## HfSSe (space group P3m1)
optB88-vdW results
calculated minimum direct band gap: 1.665 eV

## NbWS4 (space group P-6m2), +3% biaxial strain in the (0001) plane
GFN1-xTB (tight binding) results
average DOS within approximately ±0.2 eV of the Fermi level: 0.797 states/eV per atom
ΔE vs. the undeformed cell: 17.47 meV atom⁻¹
average in-plane stress (tensile positive): 5.129 GPa

## orthorhombic NbMo (space group Cmm2), -0.5% (001) biaxial strain
DFT (r2SCAN) results
average DOS within approximately ±0.2 eV of the Fermi level: 0.645 states/eV per atom
ΔE vs. the undeformed cell: 0.958 meV atom⁻¹
average in-plane stress (tensile positive): -1.560 GPa

## monoclinic LiNbO₃ (space group C2/m)
SevenNet-0 (machine-learned potential) results
cell volume per atom: 12.6 A^3/atom
observed: LiNbO3 (R3c): volume 10.62 Å³/atom (293 K, diffraction)

## stannite Cu₂HgGeS₄, +2.25% axial strain in the [110] direction
DFT (PBE) results
remark: doubtful: the gap is so narrow that the bands may be crossed or inverted
calculated band gap: 0.02 eV
observed: unstrained Cu2HgGeS4 (high-temperature orthorhombic, Pmn21): band gap 1.6 eV

## PbSrHf2O6 (space group P-6m2)
DFT (r2SCAN) results
cell volume per atom: 15.4 A^3/atom

## orthorhombic CaTiO₃ (space group Pnma)
hybrid DFT (HSE06) results
calculated minimum direct band gap: 3.890 eV
observed: smallest direct gap 3.5 eV (orthorhombic perovskite, Gamma-Gamma, approximate)

## trigonal ordered Na₀.₅Li₀.₅Te₀.₂₅Se₀.₇₅ (space group P3m1)
DFT (PBE) results
cell volume per atom: 24.3 A^3/atom

## tetragonal Ga₇As₆Sb (space group I4̄m2)
PET-OMat-S (machine-learned potential) results
remark: without LO-TO splitting
highest-frequency Γ mode without LO–TO splitting: 261 cm-1

## orthorhombic SnO (space group Pmn2₁), -2% (010) biaxial strain
DFT (LDA) results
average electron effective mass: 0.28 mₑ

## Sc2InGaO6 (space group R3), R3 order with 100% unlike pairs
MACE-MPA-0 (machine-learned potential) results
cell volume per atom: 11.8 A^3/atom

## monoclinic GeSi₂ (space group C2/m), +1.5% axial strain in the [100] direction
DFT (r2SCAN) results
average electron effective mass: 0.22 mₑ